Compound & Space group & Case & Theory & Result & experiment \\
\hline
CdPb$_2$CaTe$_2$O$_{12}$ & P-3 & - & HSE06 & calculated smallest direct gap 2.93 eV; calculated E$_g$^SOC 2.81 eV & - \\
Pt$_5$RhGe$_2$ & P2/m & - & r2SCAN & volume per atom 15.1 Å³ per atom & - \\
IrNi$_3$As$_4$S$_4$ & P1 & - & OFR2 & ρ$_{calc}$ 7.17 g cm⁻³; total density of states (TDOS) at E$_F$ 0.62 per eV per atom & - \\
LiGe10MoTe8Se4 & P3m1 & - & r2SCAN+rVV10 & bulk modulus B 35 GPa & - \\
GaCuCOCl$_4$ & P-1 & - & r2SCAN+rVV10 & ΔE$_f$ -1.05 eV/atom & - \\
Sn & Cmcm & - & r2SCAN+rVV10 & ρ$_{calc}$ 5.25 g cm⁻³; E$_{hull}$ (compound itself excluded from the hull) 95 meV/atom; crystal binding energy relative to isolated atoms 3.37 eV/atom & Sn (I41/amd): cohesive energy 3.12 eV per atom (heats of formation); Sn (white tin, I41/amd): density 7.28 g/cm³ (293 K) \\
Na$_{12}$V$_4$O$_{17}$ & Pm & - & r2SCAN & volume per atom 14.3 Å³ per atom & - \\
Rh$_4$SrKAs$_4$ & Cmmm & - & r2SCAN & volume per atom 20.5 Å³ per atom & - \\
BiO$_4$N & Ibca & - & optB86b-vdW & ρ$_{calc}$ 6.31 g cm⁻³; E$_{hull}$ (compound itself excluded from the hull) -33 meV/atom & BiO4N (phase not stated): density 4.928 g/cm³ \\
Sc$_6$Cs$_2$GeTe$_8$ & P-31m & - & r2SCAN+rVV10 & ρ$_{calc}$ 4.85 g cm⁻³; E$_{hull}$ (compound itself excluded from the hull) 33 meV/atom; crystal binding energy relative to isolated atoms 4.39 eV/atom & - \\
TlSc$_3$Sb$_2$Te$_2$ & R-3m & - & r2SCAN & net spin moment 0.00 Bohr magnetons per atom & - \\
AgCuBa$_2$As$_2$ & Pmma & - & HSE06 & calculated band gap 0.38 eV & - \\
GeSbO$_7$As & P2$_1$ & - & r2SCAN+rVV10 & ΔE$_f$ -1.51 eV/atom & - \\
HgTe & P3221 & - & r2SCAN & energy separation to the next band at the valence band maximum 0.26 eV & - \\
BiSc$_3$B$_4$O$_{12}$ & R32 & - & r2SCAN & net spin moment 0.00 Bohr magnetons per atom & - \\
Pd$_3$Ta & Pmmn & - & r2SCAN & volume per atom 15.2 Å³ per atom & Pd3Ta (I4/mmm): volume 15.01 Å³/atom (diffraction) \\
TiLaSbO$_6$ & P312 & - & the study of doping limits (r2SCAN, against HSE06's band edges) & n-type Fermi-level pinning position below the conduction band edge 1.19 eV; p-type doping limit above the VBM 3.09 eV & - \\
Zr$_3$LaC$_2$N$_2$ & R-3m & (01-18) slab & r2SCAN & ΔE$_{ads}$ of undissociated NH$_3$ at the r²SCAN level -0.73 eV & - \\
GaSe & P-3m1 & - & vdW-DF-cx & ΔE$_f$ -0.54 eV/atom & GaSe (phase not stated): formation enthalpy -161.2 kJ/mol \\
AsSeCl & P2$_1$/c & - & HSE06 & calculated smallest direct gap 2.43 eV; calculated E$_g$^SOC 2.37 eV & - \\
BaSrSmGaS5 & Ima2 & - & r2SCAN & ΔE$_f$ -2.01 eV/atom & - \\
Al$_7$Ga$_2$ & Immm & (100) slab & r2SCAN & electron work function 4.18 eV & - \\
TaCo$_2$Si & Fm-3m & - & r2SCAN & maximum on-site magnetic moment 1.41 μB; spontaneous magnetization 0.69 T; magnitude of the spin polarisation of the Fermi-level density of states 68 %; E(lowest non-FM order) − E(FM) 10 meV per magnetic atom & - \\
Ni3ZnGa2 & P-3m1 & - & r2SCAN & volume per atom 11.8 Å³ per atom & - \\